BaHfO2S [P4/mmm] by SevenNet-0 (machine-learned potential) => ΔHf -2.76 eV per atom
Ti2TaMoSi4 [Pmm2], +0.75% biaxial strain in the (001) plane by PBE => maximum distance from Ta to its first-shell neighbors 3.054 Å
TaNbCo₄ [P6̄m2] by PBE => mean atomic volume 12.7 Å³ per atom
InB₃P₄ [P4̄3m] by HSE06 => calculated Eg (direct) 0.531 eV
cubic perovskite lead metastannate by PBE => CBM effective mass 0.23 m_0
GaAlP₂ [P4̄m2], uniaxial [100] strain of +1.5%, laterally clamped by PBE => ⟨dNN⟩ 2.391 Å, shortest bond length from Ga to its first coordination sphere 2.396 Å, maximum distance from Ga to its first-shell neighbors 2.407 Å
ThGa₂ [I4₁/amd], +0.8% isotropic strain within the (001) plane by PBEsol => mean atomic volume 21.8 Å³ per atom; vs lab value: unstrained ThGa2 (I41/amd): volume = 22.10 Å³/atom (diffraction)
rock-salt LaTe [Fm-3m] by CHGNet 0.3.0 (machine-learned potential) => compression modulus 53 GPa; vs lab value: bulk modulus = 60.6 GPa
Hg₂SeTe [P3m1], +3% [112̄0] uniaxial strain by PBEsol (remark: without LO-TO splitting) => maximum zone-center phonon frequency (no LO-TO splitting) 159 cm^-1
Mg [Fm-3m] by PET-OMat-S (machine-learned potential) => Hill-averaged shear modulus GH 12.10 GPa, Young's modulus E in the Hill approximation 31.65 GPa, energy per atom referenced to the P63/mmc structure 5.82 meV atom⁻¹, isotropic Poisson ratio (VRH) 0.308, isotropic aggregate VP 4.972 km s⁻¹, shear sound speed (polycrystalline) 2.617 km s⁻¹; vs lab value: Mg (A3, P63/mmc): Poisson's ratio = 0.291 (298 K); Mg (P63/mmc): shear modulus = 16.5 GPa (298 K), transverse speed of sound = 3050 m/s (mean value); Mg (hcp, P63/mmc): Young's modulus = 45 GPa (298 K), longitudinal speed of sound = 5700 m/s (293 K)
Ca2TiGeO6 [P4/mmm] by CHGNet 0.3.0 (machine-learned potential) => lowest ω_opt(Γ) (< 0 if imaginary) -29.75 cm^-1
TaMnNiAl [F-43m] by PET-OMat-S (machine-learned potential) => lowest ω_opt(Γ) (< 0 if imaginary) 189.6 cm^-1